At the N12 level, orthorhombic Li$_3$NpO$_4$ in Fmmm (remark: doubtful) shows a calculated band gap E$_g$ of 0.00 eV. At the PBEsol+DMFT level, LiMgPdSn-type CrFeCoGe shows a largest paramagnetic-state d-shell local moment at long times of 2.349 μB and a highest instantaneous on-site magnetic moment of the d electrons of 2.882 μB. At the PET-OMat-S (machine-learned potential) level, cubic ScSi$_2$ in Fm$\bar{3}$m shows an enthalpy of formation of 0.08 eV atom⁻¹. According to HSE12s, rhombohedral V$_5$Al$_2$C$_3$ in R$\bar{3}$m has a DOS within ~0.2 eV of E$_F$ of 0.385 states/eV per atom. At the MEAM (force field) level, tetragonal Mn$_5$Fe$_2$Ni$_7$ in P4/mmm (+1.2% biaxial strain in the (001) plane) shows an atomic volume of 11.8 Å³ per atom. According to DFT (r2SCAN), monoclinic MgZn$_3$O$_4$ in Cm has an enthalpy of formation of -1.98 eV atom⁻¹. At the DFT (PBEsol) level, trigonal Li$_2$CdSTe in P3m1 shows an atomic volume of 21.7 Å³ per atom. At the SevenNet-l3i5 (machine-learned potential) level, rhombohedral AgCuF$_6$ in R$\bar{3}$ shows an elastic stiffness constant C$_{44}$ of 23.18 GPa, a ν$_H$ of 0.216, an isotropic aggregate V$_P$ of 3.538 km/s, a v$_t$ (polycrystal) of 2.130 km/s and a Debye characteristic temperature from elastic data of 282.8 K. According to DFT (PBEsol), tetragonal FeSn$_4$ in P4/mcc has a compression modulus of 68 GPa. At the rMS-RPBEl level, hexagonal RaIrNiSe$_6$ in P$\bar{6}$m2 (remark: doubtful: the cell's symmetry or starting geometry may have kept it from a lower structure) shows an enthalpy of formation of -0.37 eV atom⁻¹. According to PET-MAD-S 1.6 (machine-learned potential), tetragonal Hf$_2$AuAs$_4$ in P$\bar{4}$m2 has an enthalpy of formation of -0.64 eV atom⁻¹. At the DFT (r2SCAN) level, orthorhombic Sc$_6$Ru$_3$Pd$_2$ in Immm shows an atomic volume of 18.0 Å³ per atom. At the revTPSS level, monoclinic TaNb$_4$Ru$_5$ in P2/m (at 7.5 GPa) shows a DOS within ~0.2 eV of E$_F$ of 0.659 states/eV per atom. At the DFT (r2SCAN) level, CeCuHf2N4 in Cmcm (+0.8% biaxial strain in the (001) plane) shows a DOS within ~0.4 eV of E$_F$ of 0.326 states/eV per atom, a spin polarisation near the Fermi level of 75.21 %, a largest single-site spin moment (m$_{max}$) of 0.640 μB, a strain energy of 2.335 meV atom⁻¹ and a ⟨σ$_∥$⟩ (tension positive) of 3.807 GPa. According to hybrid DFT (HSE06), trigonal BaAg$_2$C$_2$O$_6$ in P$\bar{3}$ has a calculated band gap E$_g$ of 4.12 eV. According to hybrid DFT (HSE06), Al<sub>4</sub>As<sub>4</sub>GaInN<sub>2</sub> in C2/m, #12 has a calculated band gap E$_g$ of 0.00 eV. According to evGW@r2SCAN, rhombohedral KScIn$_2$Br$_6$ in R3 has a calculated direct band gap of 5.662 eV. At the DFT (r2SCAN) level, monoclinic Bi$_2$InO$_4$F in C2/m shows a calculated direct band gap of 2.749 eV. According to MS-PBEl, Sn2C3 in Imma has a calculated band gap E$_g$ of 0.00 eV. According to DFT (PBEsol), rhombohedral Ca$_4$Ni$_4$Si$_3$Ge in R3 has an atomic volume of 18.9 Å³ per atom. At the optB88-vdW level, orthorhombic Hf$_2$ZrTaW$_4$Si$_4$ in Amm2 shows a DOS within ~0.4 eV of E$_F$ of 0.689 states/eV per atom. According to DFT (r2SCAN), tetragonal TiFePd$_2$ in I4/mmm (remark: doubtful) has an elastic stiffness constant C$_{12}$ of 160.8 GPa, an elastic stiffness constant C$_{13}$ of 129.9 GPa, an elastic stiffness constant C$_{33}$ of 279.0 GPa, an elastic stiffness constant C$_{44}$ of 97.39 GPa, a largest single-site spin moment (m$_{max}$) of 3.051 μB and a ν$_H$ of 0.305. As measured, SmOBr (P4/nmm) has a volume of 20.50 Å³/atom (diffraction). At the SevenNet-l3i5 (machine-learned potential) level, rhombohedral SmOBr in R$\bar{3}$m shows an atomic volume of 24.2 Å³ per atom. According to HSE06+D3(BJ), HfTiS4 in C2/m has a calculated band gap E$_g$ of 1.13 eV. According to MACE-MPA-0 (machine-learned potential), W2Mo2Se3Te5 in P3m1 (remark: doubtful: it includes the strain energy of another functional's geometry) has an enthalpy of formation of -0.33 eV atom⁻¹. According to MACE-MPA-0 (machine-learned potential), tetragonal CoVAl in I4mm has an atomic volume of 12.4 Å³ per atom. According to hybrid DFT (HSE06), NaMg3CdP3 in Pmm2 has a calculated direct band gap of 1.778 eV and a directionally averaged hole effective mass (harmonic mean) of 0.427 m0. At the HSE03 level, cubic Rb$_3$TaS$_4$ in I$\bar{4}$3m shows a calculated direct band gap of 3.359 eV. According to PET-OMat-S (machine-learned potential), orthorhombic CdGePBi in I2$_1$2$_1$2$_1$ has an enthalpy of formation of 0.09 eV atom⁻¹. Experiment gives C14H14N4O6 (P-1) at ambient pressure a volume of 9.58 Å³/atom (150 K, diffraction). According to PET-OMat-S+D3(BJ) (machine-learned potential), triclinic C$_{14}$H$_{14}$N$_4$O$_6$ in P$\bar{1}$ (at 3 GPa) has an atomic volume of 7.9 Å³ per atom. At the hybrid DFT (HSE06) level, monoclinic BeCuGaSe$_3$ in Cc shows a minimum first-shell coordination distance d$_{min}$ of Be of 2.196 angstrom and a distance from Be to its farthest first-shell neighbor of 2.283 angstrom. According to DFT (r2SCAN), tetragonal Y$_2$NiZn in P4/mmm has a DOS within ~0.2 eV of E$_F$ of 0.582 states/eV per atom, a mean Fermi velocity ⟨v$_F$⟩ of 4.565 10⁵ m/s, a shear modulus (VRH average) of 36.27 GPa, a Young's modulus (Voigt–Reuss–Hill average) of 93.78 GPa, an elastic stiffness constant C$_{11}$ of 131.3 GPa and an elastic stiffness constant C$_{12}$ of 48.32 GPa.